Simulation summary

When Ni₃Cu₂Al (P4mm) is calculated with r2SCAN, the formation enthalpy is -0.25 eV atom⁻¹.
When La3CuGeSe7 (P63) is calculated with HSEsol, the formation enthalpy is -1.64 eV atom⁻¹.
We ran r2SCAN+rVV10 on Ce4GeTe3 (I4/mmm) and found that its formation enthalpy is -1.53 eV atom⁻¹.
We ran r2SCAN+U on Ca₂CrO₄ (Pnma) and found that its formation enthalpy is -2.86 eV atom⁻¹.
When Cu₃GeS₄ (I4̄2m) is calculated with r2SCAN, the formation enthalpy is -0.43 eV atom⁻¹.
When Sc10In3Te3 (P-62m) is calculated with r2SCAN+rVV10, the formation enthalpy is -0.76 eV atom⁻¹.
When La₁₆Ga₁₆O₄₇S (Imm2) is calculated with HSE06, the formation enthalpy is -2.74 eV atom⁻¹.
When Fe₈Ni (R3̄) is calculated with r2SCAN, the formation enthalpy is -0.04 eV atom⁻¹.
We ran HSE06 on delafossite AgFeO2 (R-3m) and found that its formation enthalpy is -1.13 eV atom⁻¹.
We ran r2SCAN+rVV10 on Rh₂CuSn₂ (Pmma) and found that its formation enthalpy is -0.37 eV atom⁻¹.
When SrZrSi₂O₇ (P2₁/c) is calculated with r2SCAN, the formation enthalpy is -3.35 eV atom⁻¹.
When TaCr11Si24 (F222) is calculated with r2SCANh, the formation enthalpy is -0.14 eV atom⁻¹.
When SbAsS₃ (P2₁/c) is calculated with r2SCAN+rVV10, the formation enthalpy is -0.23 eV atom⁻¹.
We ran r2SCAN on Cs₂ZrAs₂ (Ibam) and found that its formation enthalpy is -0.90 eV atom⁻¹.
When CaTaRh₂ (P4/mmm) is calculated with r2SCAN, the formation enthalpy is -0.53 eV atom⁻¹.
When CoNbTe5 (Cmcm) is calculated with r2SCAN+rVV10, the formation enthalpy is -0.31 eV atom⁻¹.
We ran r2SCAN on Mg₂Sn₃O₈ (P6₃mc) and found that its formation enthalpy is -2.15 eV atom⁻¹.
We ran r2SCAN+rVV10 on C16 Zr2Ni (I4/mcm) and found that its formation enthalpy is -0.30 eV atom⁻¹. As measured, Zr2Ni (I4/mcm) has a formation enthalpy of -93.61 kJ/mol (298 K, direct synthesis calorimetry).
We ran r2SCAN+rVV10 on BaC₂O₂N₄·3H₂O (P2₁/c) and found that its formation enthalpy is -0.99 eV atom⁻¹.
We ran r2SCAN on GdAg2 (I4/mmm) and found that its formation enthalpy is -0.25 eV atom⁻¹.
We ran LDA on Hf2Si (I4/mcm) and found that its formation enthalpy is -0.79 eV atom⁻¹. Experimentally, it has a formation enthalpy of -0.65 eV/atom (298 K).
When TiVC (I-42d) is calculated with r2SCAN, the formation enthalpy is -0.63 eV atom⁻¹.
We ran r2SCAN+rVV10 on Ag₃Hg₂In₃Se₈ (P4̄) and found that its formation enthalpy is -0.43 eV atom⁻¹.
When Sc5Sb4Se (Immm) is calculated with r2SCAN, the formation enthalpy is -1.26 eV atom⁻¹.